Formula	Symmetry	Case	measured	Functional	Remark	Result
half-Heusler MgCuSn	-	neutral B interstitial defect, 24-atom cell	-	revTPSS	-	DOS within ~0.4 eV of E_F 0.303 states/eV per atom
Cr1 Ge1 Te2	-	(10-10) thin film, about 11 Å thick (on the ordered crystal's own axes), with S for the outermost Te	-	PBEsol	-	DOS within ~0.2 eV of E_F 0.362 states/eV per atom; spin polarization around the Fermi energy 98.84 %; highest spin moment of any atom 3.491 Bohr magnetons
Mg2OsH6 (magnesium osmium hydride)	Fm-3m, cubic	substitutional Sc on the Mg site, 1 in 16	-	r2SCAN	-	a 6.641 angstrom; doped-site bond distance d_avg, averaged over the 12 nearest neighbours 2.322 angstrom; ΔV/V (per-atom volumes) 0.390 %
ZrSiS	Cmme	neutral Zr vacancy, under +1.6% of biaxial strain in the (110) plane, 24-atom cell	-	PBEsol	-	average outward relaxation of the first-neighbor shell around the defect 0.004 angstrom; largest displacement of a host atom 0.122 angstrom
TaNbP2 (tantalum niobium phosphide)	Pc, monoclinic	-	-	PET-MAD-S 1.6+D3(BJ) (machine-learned potential)	-	polycrystalline shear modulus in the Voigt-Reuss-Hill approximation 102.8 GPa; polycrystalline Young's modulus (Hill) 257.3 GPa; maximum zone-centre vibrational frequency of the computational cell 390.4 1/cm; enthalpy of mixing ΔH_mix from the I41md end members NbP and TaP -0.677 meV atom⁻¹
Hf4 S1 Se6 Te1	Pm, monoclinic	neutral Se vacancy (site 2 of 6), 24-atom cell	-	LDA	doubtful: the moment doesn't fit the electron count, so bands are partly filled on this k-mesh	net magnetic moment of the simulation cell (spin only) 0.687 Bohr magnetons; highest spin moment of any atom 0.175 Bohr magnetons
Cd2 Se1 Te1	P3m1, trigonal	(11-20) facet, 6.8 Å film	-	PBE	-	surface formation energy 0.20 J/m^2
TlCl	Fm-3m	-	density = 6.37 g/cm³ (NaCl structure); TlCl (Fm-3m): a = 6.3 Å (film)	PBE	-	a 6.519 angstrom; ρ_calc 5.750 g/cc; average nearest-neighbor distance ⟨d_NN⟩ 3.259 angstrom; shortest nearest-neighbor distance 3.259 angstrom
VMoN2 (vanadium molybdenum nitride)	P-3m1, trigonal	(10-10) facet, 9.6 Å film	-	PBEsol	-	average nearest-neighbor distance ⟨d_NN⟩ 2.023 angstrom; film thickness measured between the outermost atomic centers 8.463 angstrom; shortest nearest-neighbor distance 1.938 angstrom
Mg2SnZn3S3Se3	P31m	-	-	PET-OMat-S (machine-learned potential)	-	maximum zone-centre vibrational frequency of the computational cell 311.9 1/cm
As2 Ga3 Sb1	Imm2, orthorhombic	-	-	SevenNet-l3i5 (machine-learned potential)	-	formation energy -0.26 eV atom⁻¹
Ga1 S3 Sb3 Se1 Te2	Cm, monoclinic	-	-	vdW-DF-C09	doubtful: the gap is so narrow that the bands may be inverted	m_e* 0.19 m₀
HfTaC2 (hafnium tantalum carbide)	P4/mmm, tetragonal	-	-	PBEsol	-	lowest optical phonon frequency at Γ (imaginary shown as negative) 163.0 1/cm
Sb1 Sc1 Se1 Te2	-	nanosheet	-	HSE06	doubtful: the step to a band edge, which was taken from another method's bands, may not hold here	VBM depth below vacuum 4.51 eV
GaAl5Sb6 (gallium aluminum antimonide)	Cm, monoclinic	neutral Sb vacancy (site 6 of 6), 36-atom cell	-	PBEsol	doubtful	net magnetic moment of the simulation cell (spin only) 0.241 Bohr magnetons; highest spin moment of any atom 0.024 Bohr magnetons
ilmenite-type zinc metastannate	R-3, rhombohedral	substitutional Bi on the Sn site, 1 in 8	undoped ZnSnO3 (R-3): optical gap = 3.7 eV (at an unstated temperature, by optical absorption)	PBEsol	-	theoretical largest energy gap near the Fermi level 0.732 eV; theoretical energy of the lowest unoccupied state relative to the highest occupied state 0.000 eV
In2MoO6 (indium molybdenum oxide)	P42/mnm, tetragonal	(001) facet, 4.8 Å film	-	PBEsol	-	electron affinity 4.26 eV
zinc-blende AlP	F-43m	-	-	GFN1-xTB (tight binding)	-	maximum zone-centre vibrational frequency of the computational cell 369.6 1/cm
Ge1 O8 Sn3	Immm, orthorhombic	-	-	PBE	-	theoretical largest energy gap near the Fermi level 0.626 eV; theoretical energy of the lowest unoccupied state relative to the highest occupied state 0.626 eV
YAlN2 (yttrium aluminum nitride)	P3m1, trigonal	(11-20) facet, 6.9 Å film	-	PBEsol	-	VBM depth below vacuum 3.62 eV
Br1 P1 Zn2	P3m1, trigonal	-	-	PET-MAD-S 1.6+D3(BJ) (machine-learned potential)	-	incompressibility 39 GPa
CdPtF6 (cadmium platinum fluoride)	R-3, rhombohedral	substitutional Bi on the Pt site, 1 in 4	-	r2SCAN	doubtful: it includes the strain energy of another functional's geometry	energy of substitution -2.70 eV
GaAlP2 (gallium aluminum phosphide)	P3m1, trigonal	neutral P vacancy (next to 1 Al and 3 Ga), 36-atom cell	-	PBE0	-	highest spin moment of any atom 0.156 Bohr magnetons
La2Pt2BiSb	P-4m2	-	-	MACE-MPA-0+D3(BJ) (machine-learned potential)	-	maximum zone-centre vibrational frequency of the computational cell 148.7 1/cm; enthalpy of mixing ΔH_mix from the F-43m end members LaPtBi and LaPtSb -0.918 meV atom⁻¹